First-principles data

HSE06 gives monoclinic Zn2SiF8 in C2/m a high-frequency dielectric constant ε_∞ of 2.17, a refractive index (RI) of 1.47, a linear birefringence of 0.011, a normal-incidence reflectance below the band gap of 0.037 and an α_e of 7.95 Å³ per formula unit.
HSE06 predicts that monoclinic Ag2MgP2S6 in C2/c has a high-frequency dielectric constant ε_∞ of 5.22, a refractive index (RI) of 2.29, a linear birefringence of 0.413, a normal-incidence reflectance below the band gap of 0.153 and an α_e of 33.1 Å³ per formula unit.
r2SCAN+U and HSE06 gives monoclinic TiV3O9 in Cc a high-frequency dielectric constant ε_∞ of 4.65, an ionic dielectric constant ε_ion of 23.0, a refractive index (RI) of 2.16, a linear birefringence of 0.072, a normal-incidence reflectance below the band gap of 0.134 and an α_e of 26.3 Å³ per formula unit.
HSE06 gives rhombohedral CoCrO3 in R-3 a high-frequency dielectric constant ε_∞ of 6.20, a refractive index (RI) of 2.49, a linear birefringence of 0.051, a normal-incidence reflectance below the band gap of 0.182 and an α_e of 6.90 Å³ per formula unit.
r2SCAN gives monoclinic MgSiAsP in Cc a high-frequency dielectric constant ε_∞ of 8.22, an ionic dielectric constant ε_ion of 2.28, a refractive index (RI) of 2.87, a linear birefringence of 0.064, a normal-incidence reflectance below the band gap of 0.233 and an α_e of 14.9 Å³ per formula unit.
r2SCAN+U and HSE06 predicts that monoclinic Ba3CrTa2O9 in C2/m has a high-frequency dielectric constant ε_∞ of 4.43, an ionic dielectric constant ε_ion of 24.7, a refractive index (RI) of 2.11, a linear birefringence of 0.035, a normal-incidence reflectance below the band gap of 0.127 and an α_e of 26.7 Å³ per formula unit.
HSE06 gives IrSb2 in P21/c a high-frequency dielectric constant ε_∞ of 19.2, a refractive index (RI) of 4.38, a linear birefringence of 0.202, a normal-incidence reflectance below the band gap of 0.395 and an α_e of 13.8 Å³ per formula unit.
Experimentally, BN (P63/mmc) has an electronic permittivity of 4.95 (hexagonal (hBN), in the basal plane, optical measurements), a refractive index of 1.952 (3-coordinated, at 589 nm, mean over crystal directions) and a size of the birefringence of 0.9 (hexagonal layered (hBN), single crystal, at 250 nm, optically negative, imaging spectroscopic ellipsometry). r2SCAN and r2SCAN+rVV10 predicts that h-boron nitride has a high-frequency dielectric constant ε_∞ of 3.88, an ionic dielectric constant ε_ion of 1.37, a refractive index (RI) of 1.97, a linear birefringence of 0.466, a normal-incidence reflectance below the band gap of 0.107 and an α_e of 2.06 Å³ per formula unit.
HSE06 gives cubic BaSrMgTeO6 in F-43m a high-frequency dielectric constant ε_∞ of 3.50, a refractive index (RI) of 1.87, a linear birefringence of 0.000, a normal-incidence reflectance below the band gap of 0.092 and an α_e of 14.1 Å³ per formula unit.
r2SCAN+U+rVV10 and HSE06 predicts that NiV2F12 in P-1 has a high-frequency dielectric constant ε_∞ of 2.70, an ionic dielectric constant ε_ion of 2.91, a refractive index (RI) of 1.64, a linear birefringence of 0.024, a normal-incidence reflectance below the band gap of 0.059 and an α_e of 15.4 Å³ per formula unit.
HSE06 gives orthorhombic BaBiO2I in Cmcm a high-frequency dielectric constant ε_∞ of 4.23, a refractive index (RI) of 2.06, a linear birefringence of 0.151, a normal-incidence reflectance below the band gap of 0.120 and an α_e of 15.8 Å³ per formula unit.
PBEsol+U gives YIrO4 in P21/c a high-frequency dielectric constant ε_∞ of 19.3, an ionic dielectric constant ε_ion of 13.4, a refractive index (RI) of 4.39, a linear birefringence of 1.352, a normal-incidence reflectance below the band gap of 0.395 and an α_e of 14.7 Å³ per formula unit.
r2SCAN and r2SCAN+rVV10 predicts that tetragonal ZnGaAlTe4 in I-4 has a high-frequency dielectric constant ε_∞ of 8.27, an ionic dielectric constant ε_ion of 2.46, a refractive index (RI) of 2.88, a linear birefringence of 0.016, a normal-incidence reflectance below the band gap of 0.234 and an α_e of 35.8 Å³ per formula unit.
HSE06 gives tetragonal Al4C2SeS in I-4 a high-frequency dielectric constant ε_∞ of 6.18, a refractive index (RI) of 2.49, a linear birefringence of 0.069, a normal-incidence reflectance below the band gap of 0.182 and an α_e of 19.1 Å³ per formula unit.
HSE06 gives tetragonal Ba2Fe2As4O11 in I4/mcm a high-frequency dielectric constant ε_∞ of 3.65, a refractive index (RI) of 1.91, a linear birefringence of 0.070, a normal-incidence reflectance below the band gap of 0.098 and an α_e of 34.3 Å³ per formula unit.
HSE06 gives orthorhombic CaBiGaB2O7 in Cmm2 a high-frequency dielectric constant ε_∞ of 3.74, a refractive index (RI) of 1.94, a linear birefringence of 0.077, a normal-incidence reflectance below the band gap of 0.102 and an α_e of 15.0 Å³ per formula unit.
HSE06 gives orthorhombic Zn7P10 in Fdd2 a high-frequency dielectric constant ε_∞ of 11.0, a refractive index (RI) of 3.31, a linear birefringence of 0.165, a normal-incidence reflectance below the band gap of 0.287 and an α_e of 56.1 Å³ per formula unit.
Experiment gives ZnSiO3 (amorphous) a refractive index of 1.65 (at 589 nm). HSE06 predicts that orthorhombic zinc metasilicate in Pbca has a high-frequency dielectric constant ε_∞ of 2.94, a refractive index (RI) of 1.72, a linear birefringence of 0.034, a normal-incidence reflectance below the band gap of 0.069 and an α_e of 5.20 Å³ per formula unit.
r2SCAN predicts that orthorhombic zinc indate in Pnma has a high-frequency dielectric constant ε_∞ of 4.36, an ionic dielectric constant ε_ion of 8.68, a refractive index (RI) of 2.09, a linear birefringence of 0.041, a normal-incidence reflectance below the band gap of 0.124 and an α_e of 11.4 Å³ per formula unit.
r2SCAN+U and HSE06 predicts that orthorhombic MgMo2O5 in Cmcm has a high-frequency dielectric constant ε_∞ of 4.76, an ionic dielectric constant ε_ion of 7.73, a refractive index (RI) of 2.18, a linear birefringence of 0.270, a normal-incidence reflectance below the band gap of 0.138 and an α_e of 13.4 Å³ per formula unit.
HSE06 predicts that monoclinic CaLaFeTiO6 in Pc has a high-frequency dielectric constant ε_∞ of 5.07, a refractive index (RI) of 2.25, a linear birefringence of 0.011, a normal-incidence reflectance below the band gap of 0.148 and an α_e of 16.2 Å³ per formula unit.
HSE06 gives tetragonal FeInTeO6 in P42nm a high-frequency dielectric constant ε_∞ of 4.39, a refractive index (RI) of 2.10, a linear birefringence of 0.105, a normal-incidence reflectance below the band gap of 0.125 and an α_e of 13.2 Å³ per formula unit.
r2SCAN+U and HSE06 predicts that monoclinic LiCo2P3O10 in P21/m has a high-frequency dielectric constant ε_∞ of 2.83, an ionic dielectric constant ε_ion of 4.42, a refractive index (RI) of 1.68, a linear birefringence of 0.017, a normal-incidence reflectance below the band gap of 0.065 and an α_e of 15.8 Å³ per formula unit.
HSE06 predicts that Mg2(BO3)F in Pnma has a high-frequency dielectric constant ε_∞ of 2.49, a refractive index (RI) of 1.58, a linear birefringence of 0.057, a normal-incidence reflectance below the band gap of 0.050 and an α_e of 5.38 Å³ per formula unit.